DFT-HSE06 predicts that TaTiGe₂Si₂ (C2) (on the lattice of ZrTiGe2Si2) has a density of electronic states g(E) within roughly 0.2 eV on either side of the Fermi level of 0.266 states/eV per atom. DFT-PBEsol gives the Zr-Au-Ag compound ZrAuAg₂ (I4̄m2) an average volume per atom of 18 Å³ per atom. MACE-MPA-0 (machine-learned potential) predicts that the ytterbium niobium oxide Yb₆NbO₁₂ (R3̄) (on the lattice of Y6NbO12) has a lowest Γ-point phonon frequency excluding acoustic modes (imaginary reported as negative) of 55.34 1/cm. DFT-r2SCAN predicts that CdZn₅S₅Se (P3m1) has a lowest Γ-point phonon frequency excluding acoustic modes (imaginary reported as negative) of 33.65 1/cm, a mean electronic dielectric constant ε∞ of 5.611 and a long-wavelength refractive index n∞ averaged over polarisation directions of 2.369. MACE-MPA-0 (machine-learned potential) gives MnPd8 (I4/mmm) a lowest Γ-point phonon frequency excluding acoustic modes (imaginary reported as negative) of 100.0 1/cm. MACE-MPA-0 (machine-learned potential) gives the Rh-Cu-Sn compound RhCu₂Sn (C2/m) a highest phonon frequency at q = 0 for the cell used in the calculation of 201.6 1/cm. BEEF-vdW predicts that CaH₂CdO₂Cl₂ (P3m1) has a compression modulus of 26 GPa. r2SCAN+SOC predicts that Li₃MoO₃F₃ (R3) (-1% biaxial strain in the (0001) plane) has an average volume per atom of 10 Å³ per atom. SevenNet-l3i5 (machine-learned potential) gives ordered Zr₀.₅Ti₂.₅O (Imm2) (remark: doubtful: the cells may differ in a second way, such as a distortion that only some of them made, so their differences needn't come from the stated change) an average volume per atom of 15 Å³ per atom. DFT-HSE06 gives the titanium gallium tin nitride Ti₄GaSnN₂ (P6̄m2) a calculated energy gap of 0.0 eV. DFT-HSE06 gives ordered AlP₀.₂₅As₀.₂₅Sb₀.₅ (R3m) a lowest Γ-point phonon frequency excluding acoustic modes (imaginary reported as negative) of 47.59 1/cm. DFT-r2SCAN predicts that ordered BaSrTiTe₁.₅Se₂.₅ (P1) has a highest phonon frequency at q = 0 for the cell used in the calculation of 369.5 1/cm. Experimentally, unstrained Cd (P63/mmc) has a resistivity of 6.83 μΩ cm (273 K, electrodeposit). DFT-PBEsol predicts that hcp cadmium (-2.25% uniaxial strain along [11-20]) has a resistivity ρ at 300 K of 8 μΩ-cm. DFT-PBEsol gives CsRbP2F8 (C2) an average volume per atom of 20 Å³ per atom. PBEsol+DMFT gives ScPtNiGa (P-6m2) a max. long-lived d moment (PM state) of 0.043 Bohr magnetons, a maximum short-time (τ = 0) d-shell moment of 0.995 Bohr magnetons and a quasiparticle mass renormalisation of 1.084. evGW0@r2SCAN predicts that the yttrium scandium aluminum nitride YScAl₂N₄ (P2/m) (+2.4% biaxial strain in the (001) plane) has a calculated energy gap of 1.7 eV. PET-MAD-S 1.6 (machine-learned potential) gives Fr₂NaScBr₂Cl₄ (I4/mmm) a C44 of 11.05 GPa, a polycrystalline Poisson's ratio ν (Hill average) of 0.240, a longitudinal sound velocity vl (polycrystalline) of 2.888 km/s, a speed of sound (shear waves, polycrystal) of 1.688 km/s and a ΘD (elastic) of 176.8 K. DFT (LDA) predicts that Cu₂In₄SbAsTe₄ (C222) has an average volume per atom of 30 Å³ per atom. In experiments on unstrained Pt3In (Pm-3m), the volume is 15.86 Å³/atom (diffraction). DFT-HSE06 predicts that L12 Pt₃In (+1.5% uniaxial strain along [111]) has an average volume per atom of 16 Å³ per atom. DFT-r2SCAN predicts that the zinc yttrium oxide ZnY₂O₄ (Fd3̄m) has a formation enthalpy of -3.0 eV atom⁻¹. As measured, Ti2N (P42/mnm) has a volume of 12.37 Å³/atom (diffraction). r2SCAN-L gives ε-Ti2N (P42/mnm) an average volume per atom of 12 Å³ per atom. SevenNet-0 (machine-learned potential) predicts that the W-Fe compound WFe₅ (P6̄2m) has a compression modulus of 174 GPa. PET-OMat-S (machine-learned potential) predicts that Ga₄Al₂N₄SbP (Cm) (+3% biaxial strain in the (100) plane) has a lowest Γ-point phonon frequency excluding acoustic modes (imaginary reported as negative) of 99.09 1/cm. optB88-vdW predicts that the Nb-Co-Zn compound NbCo₂Zn (Fm3̄m) (+2.4% biaxial strain in the (001) plane) has a net magnetization of 0.2 μ_B/atom. In the lab, CdS (F-43m) shows a band gap of 2.42 eV (sphalerite, 298 K). DFT-HSE06 predicts that zinc-blende cadmium sulfide (F4̄3m) has a calculated energy gap of 1.9 eV. PBEsol+DMFT gives TiWC (P31m) a max. long-lived d moment (PM state) of 0.075 Bohr magnetons, a maximum short-time (τ = 0) d-shell moment of 1.556 Bohr magnetons and a quasiparticle mass renormalisation of 1.061. DFT-HSE06 gives sodium ozonide (NaO₃) (P2₁) (remark: doubtful: it relaxed to a cell whose proportions differ from the given one's by over 8%) a calculated energy gap of 0.0 eV. Experimentally, MnO (Fm-3m) has an ordered moment of 4.79 μB (for Mn). DFT-r2SCAN gives manganese(II) oxide (MnO) (Cmc2₁) a highest phonon frequency at q = 0 for the cell used in the calculation of 498.0 1/cm and a highest spin magnetic moment among all atomic sites of 4.079 Bohr magnetons. TM predicts that the La-Au-Ga compound LaAuGa₆ (P4/mmm) (at 5 GPa) has an average volume per atom of 18 Å³ per atom. WC gives ordered Al₁.₅In₀.₅S₃ (Cm) (remark: doubtful: it includes the strain energy of another functional's geometry) a formation enthalpy of -0.9 eV atom⁻¹. Experiment gives unstrained TaNO (P21/c) a highest zone-centre phonon of 835 cm⁻¹ (powder, Raman at ambient conditions). DFT-PBEsol gives TaNO (C2/m) (+2.4% biaxial strain in the (100) plane) (remark: without LO-TO splitting) a highest-frequency Γ mode without LO–TO splitting of 940 1/cm. Measurements on unstrained MoAs2 (C2) find a volume of 16.77 Å³/atom (diffraction). MACE-MPA-0 (machine-learned potential) gives MoAs2 (C2/m) (+3% uniaxial strain along [001]) an average volume per atom of 17 Å³ per atom.